Simulation summary

- goslarite (ZnSO4·7H2O): revTPSS bulk modulus K 24 GPa
- cubic ZrB12 (No. 225): DFT (LDA) bulk modulus K 251 GPa; vs measured: bulk modulus = 234 GPa (from elastic constants measured at low temperature)
- hexagonal Cs2W3O9(TeO3) (No. 173): rev-vdW-DF2, Reuss's bound, as under hydrostatic pressure bulk modulus K 48 GPa
- Th3P4-type La3S4: AM05 bulk modulus K 82 GPa; vs measured: bulk modulus = 71.3 GPa (experimental value quoted in Table 1)
- mullite-type PbAlO(BO3): PBEsol, Reuss's bound at 300 K, on the crystal relaxed again in that bulk modulus K 64 GPa
- BaMnF4 (Cmc21): PBE+D3, Reuss's bound, as under hydrostatic pressure bulk modulus K 51 GPa
- wurtzite CdSe: SCAN bulk modulus K 52 GPa; vs measured: bulk modulus = 53 GPa (wurtzite)
- NaBH4 (P42/nmc): rVV10 bulk modulus K 24 GPa; vs measured: bulk modulus = 22.2 GPa (tetragonal)